First-principles data

RPBE run on monoclinic dilead chromate oxide (Pb2CrO5) (space group C2/m, no. 12), compare: mixture finished: volume calculated with the RPBE functional = 18.60 Å^3/atom, RPBE formation energy = -1.496 eV per atom [measured: volume 16.09 Å³/atom (diffraction), formation enthalpy -1172 kJ/mol (298.15 K, acid solution calorimetry)]
RPBE run on AlHf2N MAX phase, compare: mixture finished: volume calculated with the RPBE functional = 16.15 Å^3/atom, RPBE formation energy = -0.951 eV per atom
RPBE run on cubic PtSbS (space group P213, no. 198), compare: mixture finished: volume calculated with the RPBE functional = 21.11 Å^3/atom, RPBE formation energy = -0.334 eV per atom